Computed values

CGe₄Sn (space group Cm) by HSE06 (remark: doubtful: it includes the strain energy of another functional's geometry) -> enthalpy of formation 0.42 eV per atom
perovskite O₃RuY, (1 0 0)-oriented surface, 8.7 Å thick film by HSE06 -> total magnetic moment per atom 0.20 μB/atom
AgC₄N₃ (space group Ima2) by r2SCAN+D3(BJ) -> mh* (harmonic average over directions) 2.088 m_0
F₈SrY₂ (space group P4/mmm), substitutional S on the F site, 1 in every 24 substituted by r²SCAN -> substitutional energy 5.79 eV
MnCo2Ge (space group P4/mmm), Si substituting for Ge, 25% Si by PBEsol+DMFT -> maximum long-time d-shell magnetic moment in the paramagnetic phase 3.330 μ_B, largest instantaneous d-shell moment m_inst 3.523 μ_B
double perovskite La₂O₆RhZn, (0 1 0)-oriented surface, 8.5 Å thick film by r²SCAN -> max. atomic spin moment ms 0.526 μ_B
BiSbSc₂ (space group Pbcm), (1 0 0)-oriented surface, 8.3 Å thick film by rev-vdW-DF2 (remark: doubtful: it includes the strain energy of another functional's geometry) -> surface energy 1.01 J/m²
AgBiSn (space group R3̄m) by r²SCAN -> length of lattice vector a 4.510 Å, cell parameter along the c axis 30.07 Å, density ρ 8.193 g/cm3, average distance from each atom to its closest neighbor 2.849 Å, minimum distance between any two atoms 2.773 Å
In₂S₃ (space group R3̄c), substitutional Te on the In site, 1 in every 16 substituted by r²SCAN -> calculated widest DOS gap near the Fermi level EF 1.103 eV, calculated E_LUMO − E_HOMO 0.000 eV; vs measured: undoped In2S3 (β, I41/amd): band gap 2.1 eV (indirect)
Rh₃Ta₂ (space group Fdd2) by PET-MAD-S 1.6 (machine-learned potential) -> enthalpy of formation -0.51 eV per atom
AlAs₃In₂ (space group Cmc2₁) by PBEsol -> mh* (harmonic average over directions) 0.088 m_0, G_VRH 29.82 GPa, VRH-averaged elastic modulus E 76.93 GPa, enthalpy of mixing ΔH_mix from the P63mc end members InAs and AlAs 0.005 meV per atom, Poisson's ratio (Hill) 0.290, Vickers hardness predicted by an empirical model 4.502 GPa
C₂ScSe₂Y₃ (space group P3m1), (112̄0)-oriented surface, 9.1 Å thick film by r2SCAN+D3(BJ)-ATM -> E_vac − E_CBM 3.39 eV
As₂CuU (space group P4/nmm), (1 0 0)-oriented surface, 3.9 Å thick film by PBEsol -> total magnetic moment per atom 0.25 μB/atom
BCuPd₃Sr (space group P6/mmm), substitutional Fe on the Pd site, 1 in every 18 substituted by HSE06 -> DOS near EF (about ±0.4 eV) 0.259 states/eV per atom, spin polarization near the Fermi level -8.21 %, net spin magnetisation per cell 2.008 μ_B, max. atomic spin moment ms 2.691 μ_B
MgY2Te4 (space group C2/m), (010) surface, 6.4 Å film by HSE06 -> surface energy 0.54 J/m²
Pt5Ni4Cu (space group P4/mmm), (110) surface, 3.8 Å film by r²SCAN -> surface energy 2.23 J/m²
Ag₂Au₅ (space group C2/c) by PET-MAD-S 1.6 (machine-learned potential) -> minimum optical phonon frequency ω_min at the Γ point (imaginary modes negative) 43.54 cm⁻¹
Cs₂PdSeTe (space group Cm), substitutional Br on the Te site, 1 in every 7 substituted by HSE06 -> calculated widest DOS gap near the Fermi level EF 0.992 eV, calculated E_LUMO − E_HOMO 0.992 eV, net spin magnetisation per cell 1 μ_B, max. atomic spin moment ms 0.499 μ_B
purple gold (Al₂Au), substitutional Ru on the Au site, 1 in every 8 substituted by HSE06 -> DOS near EF (about ±0.4 eV) 0.311 states/eV per atom
Ag₄BiSb₃Sr₂ (space group C222) by r2SCAN+D3(BJ)-ATM -> DOS near EF (about ±0.4 eV) 0.228 states/eV per atom
C₂Mg (space group P4₂/mnm), substitutional Sn on the Mg site, 1 in every 8 substituted by WC (remark: doubtful: it includes the strain energy of another functional's geometry) -> substitutional energy 4.00 eV
TiCo (space group Pnma) by r²SCAN -> length of lattice vector a 5.224 Å, b-axis lattice constant 4.092 Å, cell parameter along the c axis 4.860 Å
BaKSb (space group P6₃/mmc), substitutional Ca on the Ba site, 1 in every 12 substituted by r²SCAN -> length of lattice vector a 5.998 Å, cell parameter along the c axis 7.422 Å, average bond length at the dopant site (11 nearest neighbors) 3.668 Å, ΔV_atom/V_atom -1.431 %
InNb₃ (space group P4/mmm) by HISS -> average volume per atom 18.6 Å^3/atom; vs measured: InNb3 (Pm-3n): volume 18.64 Å³/atom (diffraction)
F₆MnSr (space group R3̄m), substitutional Cl on the F site, 1 in every 24 substituted by LDA+U -> net spin magnetisation per cell 12 μ_B, max. atomic spin moment ms 2.852 μ_B
NiAs-type PdTe, substitutional Cl on the Te site, 1 in every 24 substituted by PBEsol (remark: doubtful) -> DOS near EF (about ±0.4 eV) 0.441 states/eV per atom
Ni6GaAl5 (space group Cmmm), (010) surface, 12.2 Å film by PBEsol -> surface energy 1.79 J/m²
Hf4ZrFe5 (space group P4/mmm), (110) surface, 8.8 Å film by r²SCAN -> DOS near EF (about ±0.2 eV) 0.723 states/eV per atom, spin polarization near the Fermi level -46.30 %, max. atomic spin moment ms 2.046 μ_B
AgAu₂Mg₂ (space group P4/mbm), neutral antisite Au on the Mg sublattice, calculated in a cell of 30 atoms by PBEsol -> DOS near EF (about ±0.4 eV) 0.291 states/eV per atom
BrCuO₂ (space group R3̄m), (112̄0)-oriented surface, 6.3 Å thick film by HSE06 -> DOS near EF (about ±0.2 eV) 0.148 states/eV per atom, spin polarization near the Fermi level 49.02 %, max. atomic spin moment ms 0.903 μ_B
Mo₄V₅ (space group I4/mmm) by PBEsol -> DOS near EF (about ±0.2 eV) 0.880 states/eV per atom, G_VRH 66.01 GPa, VRH-averaged elastic modulus E 180.9 GPa, stiffness matrix element C11 387.0 GPa, stiffness matrix element C12 155.3 GPa, stiffness matrix element C13 154.9 GPa
Cs₂F₇Pa (space group C2/c), (0 0 1)-oriented surface, 7.0 Å thick film by HISS -> E_vac − E_CBM 2.39 eV